Simulation summary

## Mg4Cd4Te3SSe4 (P1, no. 1)
HSE06 hybrid DFT results
theoretical lowest direct bandgap: 0.611 eV

## HCl (Fm-3m, no. 225), at 1.5 gigapascals
r2SCAN+rVV10 results
average volume per atom: 11.1 Å³ per atom
lab value: HCl (Cmc21) at ambient pressure: volume = 19.77 Å³/atom (diffraction)

## VCrGaC (P63mc, no. 186)
DFT (PBEsol) results
density of states N(E) averaged over approximately EF ± 0.4 eV: 0.746 states/eV per atom

## Bi2ScSbTe6 (Pm, no. 6)
r2SCAN0 results
theoretical energy gap: 1.69 eV